| Compound | Symmetry | Case | observed | Functional | Remark | Result |
|---|---|---|---|---|---|---|
| vanadium boride VB3 | No. 166 | [1-100] axis strained uniaxially by -0.8% | - | PET-MAD-S 1.6 (machine-learned potential) | - | mean atomic volume 7.7 Å³ per atom |
| LuVO3 perovskite | - | at 10 gigapascals | LuVO3 (Pnma): a = 5.561 Å (quoted experimental value, on the paper's own axes) | r2SCAN | - | lattice parameter a 5.589 Å; lattice parameter b 7.361 Å; lattice parameter c 5.094 Å; ρ 8.682 g/cm^3; nearest-neighbor distance averaged over all atoms 1.998 Å; shortest Lu nearest-neighbour distance 2.156 Å |
| oP10-iron tetraboride | - | (001) biaxial strain, ε = +3% | unstrained FeB4 (Pnnm): volume 7.28 Å³/atom (diffraction) | PBEsol | - | mean atomic volume 7.3 Å³ per atom |
| europium copper phosphide EuCu4P3 | No. 123 | - | - | HSE06 | - | magnetic moment 0.86 Bohr magnetons per atom |
| ordered LaP0.8Sb0.2 | No. 166 | - | - | r2SCAN | - | ΔEf -1.76 eV atom⁻¹ |
| intermetallic Ti3V3Ir2 | No. 155 | - | - | PBEsol | - | DOS near EF (about ±0.2 eV) 0.842 states/eV per atom |
| Sc3InSe3S3 | No. 146 | - | - | mBJ | - | calculated band-gap energy 1.78 eV |
| Ba3As2P | No. 189 | - | - | PET-OMat-S+D3(BJ) (machine-learned potential) | - | second-order elastic constant C44 23.98 GPa; Poisson's ratio (Voigt–Reuss–Hill average) 0.309; longitudinal acoustic velocity (polycrystalline average) 3.467 km s⁻¹; transverse acoustic velocity vT in polycrystalline form 1.822 km s⁻¹; Debye temperature from elastic constants 186.5 K |
| SnPtS2Te2 | Imm2 | - | - | PET-OMAD-S (machine-learned potential) | - | GH 17.51 GPa; Hill-averaged Young's modulus 44.65 GPa; Poisson's ratio (Voigt–Reuss–Hill average) 0.275; longitudinal acoustic velocity (polycrystalline average) 2.863 km s⁻¹; transverse acoustic velocity vT in polycrystalline form 1.595 km s⁻¹; Debye temperature from elastic constants 179.7 K |
| MgCu2GeSe4 | No. 82 | - | - | SOGGA | - | calculated Eg (direct) 0.266 eV |
| CsK2Au3Sb2 | R-3m | - | - | PET-OMat-S (machine-learned potential) | - | ΔEf -0.50 eV atom⁻¹ |
| Pd2CuIn | P4/mmm | +2% biaxial strain in the (110) plane, other dimensions held | - | WC | - | DOS near EF (about ±0.2 eV) 0.222 states/eV per atom |
| Bi5SbS4Te5 | No. 156 | (0001) biaxial strain, ε = -1% | - | HSE06+D3 | - | calculated Eg (direct) 0.580 eV; elastic strain energy 1.689 meV atom⁻¹; average in-plane stress (σxx + σyy)/2 (tensile > 0) -0.884 GPa |
| Zn3GeO4 | No. 1 | - | - | r2SCAN | - | ρ 4.924 g/cm^3; nearest-neighbor distance averaged over all atoms 1.840 Å; lattice parameter a 4.955 Å; lattice parameter b 4.966 Å; lattice parameter c 5.196 Å |
| indium zirconium chloride In2ZrCl6 | No. 162 | - | - | r2SCAN+rVV10 | - | mean atomic volume 31.6 Å³ per atom |
| intermetallic Fe6CoPt2Ni3 | No. 99 | - | - | PET-OMat-S (machine-learned potential) | - | second-order elastic constant C44 117.2 GPa; Poisson's ratio (Voigt–Reuss–Hill average) 0.296; longitudinal acoustic velocity (polycrystalline average) 5.115 km s⁻¹; transverse acoustic velocity vT in polycrystalline form 2.752 km s⁻¹; Debye temperature from elastic constants 398.6 K |
| C5H5BrClN | No. 29 | at 1.5 gigapascals | - | HISS | - | calculated Eg (direct) 4.517 eV |
| Sr3Lu4O9 | R3 | - | - | MACE-MPA-0 (machine-learned potential) | - | ΔEf -3.46 eV atom⁻¹ |
| CH7P7O4 | No. 7 | - | - | HSE06+D3(BJ) | - | calculated Eg (direct) 2.399 eV |
| ordered AlP0.5Sb0.5 | No. 26 | - | - | PBEsol | - | me* 0.24 mₑ |
| Pb2Hg4SSe5 | P3m1 | - | - | r2SCAN | - | lattice parameter a 4.362 Å; lattice parameter c 23.20 Å; ρ 7.137 g/cm^3; nearest-neighbor distance averaged over all atoms 2.716 Å |
| CsKLaBiSe4 | P2/m | - | - | r2SCAN+D3(BJ) | - | calculated Eg (direct) 2.213 eV |
| Pb2Zn3S4Se | No. 160 | - | - | LDA | doubtful: it includes the strain energy of another functional's geometry | ΔEf -0.63 eV atom⁻¹ |
| intermetallic Mn3Zn11 | No. 71 | - | - | PBEsol | - | frequency of the lowest Γ-point optical mode (negative values denote imaginary frequencies) 30.57 1/cm |
| MgZn3STe3 | Amm2 | +1% uniaxial strain along [100] | - | HSE06 | - | calculated band-gap energy 1.43 eV |
| intermetallic Mn2Fe5Co | No. 99 | - | - | r2SCAN | - | magnetic moment 2.68 Bohr magnetons per atom |
| Ge2Ga2Se5 | No. 164 | - | - | rev-vdW-DF2 | - | mean atomic volume 22.2 Å³ per atom |
| iron palladium antimonide FePdSb | No. 129 | - | - | PBEsol | doubtful: two programs disagree under PBEsol | spin polarisation near the Fermi level -29.57 % |
| intermetallic CoNiPt2 | No. 187 | - | - | SOGGA | - | ΔEf -0.02 eV atom⁻¹ |
| intermetallic Ni2CoAl4 | No. 166 | - | - | PBEsol | - | DOS near EF (about ±0.2 eV) 0.757 states/eV per atom; GH 28.14 GPa; Hill-averaged Young's modulus 78.65 GPa; second-order elastic constant C11 154.7 GPa; second-order elastic constant C12 108.6 GPa; second-order elastic constant C13 116.9 GPa |
| HgZn5S4Te2 | No. 146 | - | - | PBEsol | doubtful | orientationally averaged electronic relative permittivity εr,∞ 8.025; n∞ (orientational average) 2.833 |
| Ni3Zn | I4/mmm | - | - | BEEF-vdW | - | magnetic moment 0.24 Bohr magnetons per atom |